Calculated properties

Na3Sc2(BO3)3 [R-3c]
functional: r²SCAN
electrons per atom (filled shells, Sc 3d): 1.2
band centre from the valence band top (filled shells, Sc 3d): -3.37 eV
electrons per atom (filled shells, B 2p): 1.1
band centre from the valence band top (filled shells, B 2p): -4.39 eV
electrons per atom (filled shells, O 2p): 5.0
band centre from the valence band top (filled shells, O 2p): -2.75 eV

Mg2Co3MnS8 (magnesium cobalt manganese sulfide) [R-3m]
functional: r²SCAN
mean Bader charge (Mg): 1.66 e
mean Bader charge (Co): 0.86 e
mean Bader charge (Mn): 1.34 e
mean Bader charge (S): -0.91 e

FrAm2F8 [C2/m]
functional: r²SCAN
mean Bader charge (Fr): 0.96 e
mean Bader charge (Am): 2.56 e
mean Bader charge (F): -0.76 e

ZrNbC2 (zirconium niobium carbide) [R-3m]
functional: r²SCAN
states at the Fermi level per eV per atom of its element (Zr 4d): 0.27
states at the Fermi level per eV per atom of its element (Nb 4d): 0.57
states at the Fermi level per eV per atom of its element (C 2p): 0.17

HoTmO2(CN2) [P3m1]
functional: r²SCAN shifted to the HSE06 gap
refractive index at 589 nm (across c): 1.85
refractive index at 589 nm (along c): 2.22

Ba-In-Sn compound BaIn3Sn2 [C2/m]
functional: r²SCAN
mean Bader basin volume (Ba): 30.3 Å³
mean Bader basin volume (In): 28.4 Å³
mean Bader basin volume (Sn): 35.7 Å³

La9Ga4 [I4/m]
functional: r²SCAN
energy of formation: -0.46 eV/atom

Rh-Pt-Au-In compound RhPtAuIn [F-43m]
functional: r²SCAN
mean Bader charge (Rh): -0.18 e
mean Bader charge (Pt): -0.52 e
mean Bader charge (Au): -0.23 e
mean Bader charge (In): 0.93 e

Sc-Ir-Zn compound Sc5IrZn4 [P4/mmm]
functional: r²SCAN
interband ε2 (0.5 eV): 15
interband ε2 (0.75 eV): 7.2
interband ε2 (1 eV): 7.7
interband ε2 (1.25 eV): 13
interband ε2 (1.5 eV): 20
interband ε2 (2 eV): 15

Rb-Na-Zn-Bi compound Rb2NaZnBi2 [Ibam]
functional: r²SCAN+rVV10
nearest neighbours (Zn–Bi): 2.83 Å
nearest neighbours (Na–Bi): 3.18 Å
nearest neighbours (Rb–Bi): 3.65 Å

UNH [R-3m]
functional: r²SCAN
mean interband ε2 from 800 to 2500 nm: 16

Ca2CuZn7 [P-4m2]
functional: r²SCAN
mean Bader charge (Ca): 1.40 e
mean Bader charge (Cu): -0.39 e
mean Bader charge (Zn): -0.34 e

C15H12N4OS [P-1]
functional: r²SCAN+rVV10
gap slope with pressure: -107 meV/GPa
calculated gap slope with log volume: 1.46 eV
calculated least direct gap slope with log volume: 1.38 eV
hydrostatic bulk modulus: 13.7 GPa

Cr-Ni compound Cr3Ni7 [C2/m]
functional: r²SCAN
nearest neighbours (Cr–Ni): 2.48 Å
nearest neighbours (Ni–Ni): 2.49 Å

Y3GeTe2 [Immm]
functional: r²SCAN+rVV10
states at the Fermi level: 0.32 per eV per atom

Ag3RuI2F6 [C2/m]
functional: r²SCAN
electron mass (along b): 19 m_e
electron mass (at 7° from [101]): 23 m_e

C26H38Ge2N4 [P-1]
functional: r²SCAN + SOC
valence spin splitting: 0.00 meV
valence spin splitting coefficient α: 0.00 eV Å
conduction spin splitting: 0.00 meV
conduction spin splitting coefficient α: 0.00 eV Å

Y-Pd-Zn compound YPdZn4 [Cmcm]
functional: r²SCAN
nearest neighbours (Zn–Zn): 2.51 Å
nearest neighbours (Pd–Zn): 2.54 Å
nearest neighbours (Y–Zn): 2.96 Å

KSrCeCl6 [P-31c]
functional: HSE06
calculated least direct gap: 4.87 eV

Ag2PbGaF8 [P2/m]
functional: r²SCAN
net moment: 0.00 μB/atom

KNaAgCl3 (potassium sodium silver chloride) [P2_1/m]
functional: r²SCAN+rVV10
volume: 25.1 Å³/atom

KTi2Cl6 (potassium titanium chloride) [C2/m]
functional: r²SCAN+U+rVV10 shifted to the HSE06 gap
calculated onset above band gap: 0.00 eV
onset of direct absorption at 10 per μm: 1.04 eV
direct absorption at 589 nm: 0.042 per μm

Cs2ZrIBr5 [I4mm]
functional: r²SCAN+rVV10
field gradient Vzz (Cs): -1.64 ×10²¹ V/m²
field gradient's asymmetry (Cs): 0.09
quadrupole coupling size (Cs): 0.136 MHz
highest NQR line (Cs): 0.029 MHz
field gradient Vzz (Zr): 1.78 ×10²¹ V/m²
field gradient's asymmetry (Zr): 0.00

C9H5Cl3N2O [P21/c]
functional: r²SCAN+rVV10
field gradient Vzz (O): 16.5 ×10²¹ V/m²
field gradient's asymmetry (O): 0.21
quadrupole coupling size (O): 10.2 MHz
highest NQR line (O): 3.04 MHz

Sm(IO3)3 [P2_1/c]
functional: r²SCAN
elastic constant (C44): 19.2 GPa
elastic constant (C55): 16.1 GPa
elastic constant (C66): 20.0 GPa
elastic constant (C15): 1.1 GPa
elastic constant (C25): -8.0 GPa
elastic constant (C35): -5.8 GPa

Ca-Pt-Cu compound Ca8Pt2Cu [Cm]
functional: r²SCAN
bulk modulus: 30 GPa

TiWGe (titanium tungsten germanide) [Pnma]
functional: r²SCAN
mean interband ε2 from 800 to 2500 nm: 36

BaCuZnP2 (barium copper zinc phosphide) [C2/m]
functional: r²SCAN
remark: elastically unstable
density: 5.01 g/cm³

NbSe2Br2 [P-1]
functional: r²SCAN+rVV10
volume: 26.1 Å³/atom
lab value: volume = 26.08 Å³/atom (293 K, diffraction)

K5AgO2Se [P4/mmm]
functional: r²SCAN+rVV10
volume: 27.8 Å³/atom

Ba-Pd-Zn-Ga compound Ba2Pd6ZnGa [C2/m]
functional: r²SCAN
nearest neighbours (Pd–Ga): 2.50 Å
nearest neighbours (Pd–Zn): 2.55 Å
nearest neighbours (Ba–Pd): 3.23 Å

Tl-2234 (Tl2Ba2Ca3Cu4O12)
functional: r²SCAN
nearest neighbours (Cu–O): 1.92 Å
nearest neighbours (Tl–O): 2.00 Å
nearest neighbours (Ca–O): 2.46 Å
nearest neighbours (Ba–O): 2.74 Å